Calculated properties

* monoclinic Nb6C5 (C2/m): PBE a 5.495 Å, cell parameter along the b axis 9.491 Å, c 5.481 Å, calculated density 7.618 g/cm³, average distance from each atom to its closest neighbor 2.147 Å, conventional unit cell angle β 109.7 deg; vs measured: a = 5.447, b = 9.435, c = 5.447 Å (diffraction, on the paper's own axes)
* ordered PtGe0.25Si0.75 (Pm, no. 6), (100) plane strained biaxially by -2.4%: r2SCAN a 5.825 Å, cell parameter along the b axis 3.537 Å, c 5.869 Å, calculated density 12.87 g/cm³, average distance from each atom to its closest neighbor 2.425 Å, shortest Pt–X distance (X in the first shell) 2.410 Å
* TaNbN (P4/nmm), +1.6% uniaxial strain along [110]: PBEsol a 3.143 Å, c 7.870 Å, calculated density 12.30 g/cm³, average distance from each atom to its closest neighbor 2.194 Å, shortest N–X distance (X in the first shell) 2.194 Å, maximum distance from N to its first-shell neighbors 2.261 Å
* Hf2ZrTiS8, sheet: PBEsol a 3.555 Å, cell parameter along the b axis 12.30 Å, average distance from each atom to its closest neighbor 2.483 Å, thickness excluding van der Waals radii 2.967 Å